Computed values

chalcopyrite zinc tin phosphide [I-42d, No. 122] was studied in GGA-PBE, where its single-crystal elastic constant C33 equals 102.3 GPa, its single-crystal elastic constant C44 equals 51.07 GPa, its Poisson's ratio (Hill) equals 0.251, its aggregate compressional wave velocity V_P equals 5.172 km/s, its polycrystalline transverse sound velocity equals 2.981 km/s and its Debye temperature from elastic wave velocities equals 345.5 K. In the lab, it shows a Debye temperature of 352 K (chalcopyrite).
Within r²SCAN, RhPtAl2 intermetallic [P4/mmm, No. 123] is found to have a volume per atom of 14 Å³/atom.
Within GGA-PBE, RuIr intermetallic [P4/mmm, No. 123] (at the lattice parameters of NbIr) is found to have a DOS within ~0.2 eV of E_F of 1.206 states/eV per atom and an average Fermi velocity of 5.649 10⁵ m/s.
hexagonal lithium peroxide [P63/mmc, No. 194] was studied in GGA-PBEsol, where its a equals 3.125 Å, its cell length c equals 7.558 Å, its calculated density equals 2.383 g/cc and its average nearest-neighbor distance ⟨d_NN⟩ equals 1.787 Å. As measured, it has a = 3.142, c = 7.65 Å (experimental geometry quoted from Föppl) and a density of 2.36 g/cm³ (given as specific gravity).
rock-salt lutetium monosulfide was studied in GGA-PBEsol, where its volume per atom equals 19 Å³/atom. As measured, it has a volume of 19.12 Å³/atom (diffraction).
WGeC2 [R3m, No. 160] was studied in MACE-MPA-0 (machine-learned potential) (remark: without LO-TO splitting), where its highest-frequency Γ mode without LO–TO splitting equals 571 cm^-1.
Within GGA-PBEsol, cadmium telluride (uniaxial strain ε = -1.5% along [001]) is found to have a bulk modulus B of 42 GPa. Experimentally, unstrained CdTe (zincblende, F-43m) has a bulk modulus of 42 GPa.
Within r²SCAN, B2 LuAu [Pm-3m] (-1.5% biaxial strain in the (001) plane) (remark: doubtful) is found to have a strain energy of 4.577 meV atom⁻¹.
Cr3Si-type Nb3Os was studied in GGA-PBEsol, where its intrinsic resistivity at 300 K equals 26 micro-ohm cm.
Within GGA-PBEsol, Li3Au intermetallic [Fm-3m, No. 225] (uniaxial strain ε = -3% along [001]) is found to have a volume per atom of 15 Å³/atom. Experiment gives unstrained Li3Au (Fm-3m) a volume of 15.64 Å³/atom (diffraction).
TaSiC2 [P-4m2, No. 115] was studied in r²SCAN, where its bulk modulus B equals 205 GPa.
hcp Mg [P63/mmc] (+1.5% biaxial strain in the (0001) plane) was studied in GGA-PBE, where its DOS within ~0.2 eV of E_F equals 0.430 states/eV per atom, its average Fermi velocity equals 9.507 10⁵ m/s, its direction-averaged Drude plasma frequency equals 7.828 eV, its ħω_p,ab equals 7.668 eV, its intraband plasma frequency ω_p (E ∥ c) equals 8.138 eV and its bulk resistivity × MFP, directional mean equals 9.462 10⁻¹⁶ Ω m².